DFT results

NaBiTeSe [R3m], temperature: 300, bands: hse06, carriers: holes, doping: 19 by perturbation theory (r2SCAN) => high-frequency dielectric constant ε∞ used in the AMSET calculation 10.7
Ti₄Ta₂O₁₃ [C2/c] by r2SCANh => average volume per atom 10.9 Å³ per atom
chromium tantalate [P2/m] by r2SCAN+U => K0 184 GPa [expt.: CrTaO4 (alloy, P42/mnm): bulk modulus 181 GPa]
Tl₂Si₂O₇ [C2/m] by HSE => calculated smallest direct gap 3.18 eV
Cu₇S₃Cl₄ [Cm], (401̄)-oriented surface by r²SCAN => surface energy 0.20 J/m²
Na₄Li₈Sn₃Sb [I4/mmm] by r²SCAN => minimum plasma energy over polarizations 3.09 eV, intermediate-to-maximum principal plasma frequency ratio 1, flat-surface solar absorptance 52 %, visible light transmittance of a film 10 nm thick 84 %, −Re(ε)/Im(ε) at a wavelength of 633 nm 0.00, optical reflectivity at a wavelength of 633 nm 6 %
CdGe₂As₂Cl₂ [P3̄m1] by r2SCANh => formation energy from the elements -0.61 eV/atom
AuBe₂ [Fd3̄m] by r²SCAN => total magnetic moment per atom 0.00 μB per atom
Na₂AuAs [Cmcm] by r2SCAN+rVV10 => formation energy from the elements -0.56 eV/atom
TaWO₃F₃ [R3m] by r²SCAN => volumetric mass density 6.36 g/cc, formation energy ΔEcp relative to the most competing phases 104 meV per atom, cohesive energy Ec 6.21 eV/atom, DOS at the Fermi level 0.22 per eV per atom
RhIrSb₂Se₂ [P2₁] by r²SCAN => K0 132 GPa
Th2Te5 [Cmcm] by r2SCAN+D4, for the best-conducting or the mean polarisation (remark: above a zero of ε1 at 1.77 eV that is too damped to count) => lowest plasmon energy (best-conducting or mean polarization) 15.99 eV
lead selenide [I4₁/amd] by r2SCAN+rVV10 => formation energy from the elements -0.64 eV/atom [expt.: PbSe (Fm-3m): formation enthalpy -99.6 kJ/mol]
Li4PdAu3 [Im-3m] by r²SCAN => formation energy from the elements -0.51 eV/atom
lithium peroxide [P4₂/mnm] by r²SCAN => average volume per atom 9.6 Å³ per atom [expt.: Li2O2 (P63/mmc): volume 8.47 Å³/atom (diffraction)]
π-tin selenide [P2₁3] by GGA-PBEsol => modulus of elasticity in shear 16 GPa, elastic modulus 41 GPa [expt.: SnSe (Pnma): shear modulus 9.7 GPa (ultrasonic pulse echo), Young's modulus 26.4 GPa (ultrasonic pulse echo)]
Ag2Zn2ThSiO4(AsO4)2 [C2/c] by Boltzmann equation in r2SCAN => mean relative phonon linewidth at 300 K (r2SCAN) 8.1 %
Zr₄Mo₃Re₃Tc₂ [P4/mmm] by r²SCAN => volumetric mass density 11.51 g/cc, formation energy ΔEcp relative to the most competing phases 92 meV per atom, cohesive energy Ec 6.41 eV/atom, DOS at the Fermi level 0.70 per eV per atom
La2Ti4O11 [R3c] by r²SCAN => total magnetic moment per atom 0.00 μB per atom
LaYO₂Te [I4mm], temperature: 300 by Boltzmann equation in r2SCAN => r2SCAN direction-averaged lattice thermal conductivity κL at 300 K 5.2 W/(m K), minimum over directions of the lattice thermal conductivity κl at 300 K from r2SCAN Boltzmann transport 2.32 W/(m K), κL,max/κL,min at 300 K (r2SCAN, BTE) 2.89, r2SCAN BTE mode-averaged phonon linewidth normalized by frequency at 300 K 1.90 %, wave-like tunneling fraction of the lattice thermal conductivity at 300 K from the Boltzmann transport equation with r2SCAN 2.44 %
Y6Al2BC [Fm-3m], (311) surface by r²SCAN => surface energy 1.29 J/m²
Li2CuSi2 [I41/amd] by GGA-PBEsol => average volume per atom 13.5 Å³ per atom
HfSnGeO₆ [P4₂nm] by r²SCAN => K0 227 GPa
TbIn₃F₆ [R3] by r²SCAN => electronic dielectric permittivity εel (r2SCAN meta-GGA) 3.60